With DFT-PBE, we obtain for the point defect V_Te[0] (next to 3 Sb and 3 Te) in rhombohedral GST124 (R-3m) (28-atom host supercell) a DOS within ~0.4 eV of EF of 0.525 states/eV per atom.

With DFT-PBE, we obtain for the point defect V_Cu[0] in hexagonal Cu3Sn (P6_3/mmc) (24-atom host supercell) a DOS within ~0.4 eV of EF of 0.286 states/eV per atom.

Calculations on Si substituting for Al in AgAl (P-6m2) (under -0.8% of biaxial strain in the (0001) plane, 12.5% Si) with DFT-PBE yield a DOS within ~0.4 eV of EF of 0.300 states/eV per atom.

With DFT-r2SCAN, we obtain for the point defect Fe_Ni in cubic VNiSi (F-43m) (dopant: Fe, 25%) (remark: doubtful) a DOS within ~0.4 eV of EF of 0.558 states/eV per atom, a degree of spin polarisation around EF of 79.61 %, a M_tot per cell of 1.961 μ_B and a largest local spin magnetic moment μ_spin of 0.647 μ_B.

Calculations on IrPt2PdSi4 (Pm) with DFT-PBEsol yield a DOS within ~0.4 eV of EF of 0.245 states/eV per atom.

With optB88-vdW, we obtain for hexagonal ThHfPd6 (P6_3/mmc) a DOS within ~0.4 eV of EF of 0.252 states/eV per atom.

Calculations on Sc substituting for Zr (site 6 of 6) in Zr6Co4GeSi5 (Cm) (16.7% Sc) with DFT-PBEsol yield a DOS within ~0.4 eV of EF of 0.735 states/eV per atom.

With PW91, we obtain for Ti4TaNbRu6 (Amm2) (remark: doubtful) a DOS within ~0.4 eV of EF of 0.603 states/eV per atom.

Calculations on an ultrathin sheet of SnWS2Se2 with DFT-PBE (remark: doubtful) yield a DOS within ~0.4 eV of EF of 0.341 states/eV per atom.

With DFT-PBE, we obtain for monoclinic AgCuF4 (P2_1/c) a DOS within ~0.4 eV of EF of 0.558 states/eV per atom.

With DFT (LDA), we obtain for monoclinic PdNb2O3S3 (Cm) a DOS within ~0.4 eV of EF of 0.125 states/eV per atom.

With DFT-PBEsol, we obtain for O substituting for N in TaNbCN (R3m) (25% O) a DOS within ~0.4 eV of EF of 0.323 states/eV per atom.

Calculations on trigonal HfTi2C3 (P-3m1) with AM05 yield a DOS within ~0.4 eV of EF of 0.159 states/eV per atom.

With DFT-PBE, we obtain for SrMg2 Laves phase a DOS within ~0.4 eV of EF of 0.782 states/eV per atom.

Calculations on C substituting for N (site 1 of 3) in HfZr5N6 (P-6m2) (5.56% C) with DFT-r2SCAN yield a DOS within ~0.4 eV of EF of 0.250 states/eV per atom.

With DFT-r2SCAN, we obtain for the point defect Cu_Ni in tetragonal YNi2Si2 (I4/mmm) (dopant: Cu, 25%) a DOS within ~0.4 eV of EF of 0.470 states/eV per atom.

With DFT-PBEsol, we obtain for CuAu-type NiPt a DOS within ~0.4 eV of EF of 1.433 states/eV per atom, a degree of spin polarisation around EF of -37.58 % and a largest local spin magnetic moment μ_spin of 0.727 μ_B. In the lab, Ni0.5Pt0.5 (alloy, Fm-3m) shows an ordered moment of 0.28 μB (for Ni, magnetic diffuse neutron scattering).

Calculations on the point defect B_i[0] in tetragonal LiCaMg2 (P4/mmm) (32-atom host supercell) with DFT-PBE yield a DOS within ~0.4 eV of EF of 0.611 states/eV per atom.

Calculations on monoclinic Ru3IrO8 (P2/m) with DFT-r2SCAN yield a DOS within ~0.4 eV of EF of 0.511 states/eV per atom.

Calculations on a sheet of CrRu2O6 with DFT-PBE yield a DOS within ~0.4 eV of EF of 0.934 states/eV per atom, a degree of spin polarisation around EF of 9.57 % and a largest local spin magnetic moment μ_spin of 1.916 μ_B.

Calculations on the point defect V_Sn[0] in tetragonal tin ditelluride (I4_1/amd) (24-atom host supercell) with DFT (LDA) yield a DOS within ~0.4 eV of EF of 0.537 states/eV per atom.

Calculations on Co substituting for Cu in Al2Cu (P-3m1) (1 in 9) with DFT-r2SCAN (remark: doubtful) yield a DOS within ~0.4 eV of EF of 0.283 states/eV per atom.

Calculations on Cr substituting for W in HfZrW4 (F-43m) (1 in 16) with DFT-r2SCAN yield a DOS within ~0.4 eV of EF of 0.457 states/eV per atom.

Calculations on a neutral Mo-on-W antisite in TaWMoP3 (P3m1) (24-atom cell) with DFT (LDA) yield a DOS within ~0.4 eV of EF of 0.411 states/eV per atom.

With DFT-PBE, we obtain for the point defect Fe_Sb[0] in filled skutterudite LaFe4Sb12 (34-atom host supercell) a DOS within ~0.4 eV of EF of 0.484 states/eV per atom and a degree of spin polarisation around EF of 28.18 %.

With SCAN, we obtain for a vanadium dopant on a Ta site in trigonal HfTaNbC3 (P3m1) (1 out of 4) a DOS within ~0.4 eV of EF of 0.299 states/eV per atom.

Calculations on the point defect Ge_Pb in hexagonal SiPb (P6_3mc) (1 out of 18) with DFT (LDA) yield a DOS within ~0.4 eV of EF of 0.086 states/eV per atom.

Calculations on monoclinic ordered PtSSe0.5Te0.5 (Pm) with DFT-r2SCAN yield a DOS within ~0.4 eV of EF of 0.206 states/eV per atom.

With DFT-r2SCAN, we obtain for the point defect V_Al[0] (12-fold site) in hexagonal LuThAl6 (P-6m2) (24-atom host supercell) a DOS within ~0.4 eV of EF of 0.344 states/eV per atom.

With DFT-PBE, we obtain for Mo substituting for Ti in TiAl2 (Cmmm) (1 in 12) a DOS within ~0.4 eV of EF of 0.495 states/eV per atom.

Calculations on HfMoWTiO8 (Pm) with DFT-PBE yield a DOS within ~0.4 eV of EF of 0.460 states/eV per atom, a degree of spin polarisation around EF of 16.30 % and a largest local spin magnetic moment μ_spin of 1.093 μ_B.

With DFT-r2SCAN, we obtain for Ga substituting for Ge (site 3 of 6) in SnGe6Si3 (R3m) (1 in 18) a DOS within ~0.4 eV of EF of 0.098 states/eV per atom.